With optB88-vdW, we obtain for LaCuO3 (space group Ama2) a volume of 14.2 Å³ per atom. In experiments on LaCuO3 (P4/mmm), the volume is 11.59 Å³/atom (diffraction).

With PBEsol, we obtain for ZrTi2PtSi4 (space group Pm) (+0.8% biaxial strain in the (001) plane) a density of states within about 0.2 eV of the Fermi level of 0.597 states/eV per atom, an energy relative to the unstrained cell of 1.101 meV/atom and a mean in-plane stress, positive in tension of 1.352 GPa.

Calculations on tetragonal Sr4WSnO8 (space group P4/mmm) with r2SCAN yield a lattice constant a of 3.981 Å, a lattice constant c of 12.82 Å, a density of 6.385 g/cm³, a mean distance to the nearest neighbour of 2.143 Å, a shortest distance from W to its first shell of neighbours of 1.990 Å and a longest distance from W to its first shell of neighbours of 2.093 Å.

Calculations on vacancy-ordered double perovskite Cs2PtCl6 (space group Fm-3m) (+0.8% uniaxial strain along [110]) with vdW-DF3-opt1 (remark: doubtful) yield a hole mass (harmonic mean over directions) of 3.104 m_e.

With HSE06, we obtain for tetragonal Ga5P2AsSb2 (space group I-4m2) a computed smallest direct gap of 1.049 eV.

Calculations on trigonal YCuTe2 (space group P-3m1) with PET-OMat-S+D3(BJ) (machine-learned potential) yield an energy of formation of -0.83 eV per atom.

Calculations on C44H34N2Se6 (space group P-1) with rVV10 yield a shear modulus (Hill average) of 5.57 GPa, a Young's modulus (Hill average) of 14.63 GPa and a Poisson's ratio (Hill average) of 0.312.

With PBEsol, we obtain for orthorhombic MgZn2Te3 (space group Imm2) an energy relative to the Cc order of 0.176 meV/atom.

Calculations on hexagonal VSi2 (+1% (11-20) biaxial strain) with optB88-vdW yield a density of states within about 0.2 eV of the Fermi level of 0.587 states/eV per atom.

With r2SCAN, we obtain for monoclinic In3Al2PSb4 (space group C2) (+3% (001) biaxial strain) a hole mass (harmonic mean over directions) of 0.092 m_e, an energy relative to the unstrained cell of 15.41 meV/atom and a mean in-plane stress, positive in tension of 2.616 GPa.

Calculations on rhombohedral InAlTe2 (space group R3m) with RPA@r2SCAN yield an energy relative to the I4/mcm structure of 103.7 meV/atom.

Calculations on rhombohedral perovskite KNbO3 (shear strain of +1.5% between the [11-20] and [1-100] directions) with PBEsol yield a computed smallest direct gap of 2.987 eV.

With r2SCAN+D3(BJ), we obtain for monoclinic CF4 (space group C2/c) (remark: doubtful) a lattice constant a of 8.354 Å, a lattice constant b of 4.213 Å, a lattice constant c of 8.261 Å and a mean distance to the nearest neighbour of 1.324 Å. In experiments on CF4 (C2/c), a = 8.435, b = 4.32, c = 8.48 Å (diffraction, on the paper's own axes).

With HSE06, we obtain for tetragonal Rb2CdGeTe4 (space group I-42m) a computed smallest direct gap of 1.734 eV and a hole mass (harmonic mean over directions) of 0.753 m_e.

With MACE-MPA-0 (machine-learned potential), we obtain for hexagonal Zr3PtPdNiAl3 (space group P-62c) a transverse speed of sound in a polycrystal of 2.322 km/s and an elastic Debye temperature of 301.0 K.

Calculations on trigonal Ta2Sn3S2Se8 (space group P3m1) with rev-vdW-DF2 yield an energy of formation of -0.52 eV per atom.

Calculations on La2Ni3MnGe4 (space group P-4m2) with r2SCAN yield an energy of formation of -0.69 eV per atom.

Calculations on monoclinic NbZrW2C4 (space group P2/m) (using the HfZrW2C4 cell parameters) with r2SCAN yield a density of states within about 0.2 eV of the Fermi level of 0.349 states/eV per atom, a shear modulus (Hill average) of 200.3 GPa, a Young's modulus (Hill average) of 490.2 GPa, a Poisson's ratio (Hill average) of 0.224, a longitudinal speed of sound in a polycrystal of 7.169 km/s and a transverse speed of sound in a polycrystal of 4.277 km/s.

With r2SCAN, we obtain for tetragonal AgIn5 (space group I4/mcm) (at 3 GPa) (remark: doubtful) a density of states within about 0.4 eV of the Fermi level of 0.329 states/eV per atom.

With r2SCAN, we obtain for AuPbSeF (space group P4/nmm) (on the lattice of AgPbSeF) a computed smallest direct gap of 1.167 eV.

With WC, we obtain for Co3GeSi (space group Cmcm) (-2.4% biaxial strain in the (001) plane, other dimensions held) a density of states within about 0.2 eV of the Fermi level of 0.597 states/eV per atom, a spin polarisation near the Fermi level of -9.56 % and a largest spin moment on one atom of 0.507 μB.

Calculations on Co8Ag (space group I4/mmm) with PBEsol yield a net moment of 1.50 μB per atom.

Calculations on cubic NbCu7 (space group Fm-3m) with MACE-MPA-0 (machine-learned potential) yield an energy of formation of 0.22 eV per atom.

With r2SCAN+rVV10, we obtain for triclinic Mg3Zr2TaZn3Sn3 (space group P-1) (P-1 configuration, 44% heteroatomic pairs) a density of states within about 0.4 eV of the Fermi level of 0.410 states/eV per atom.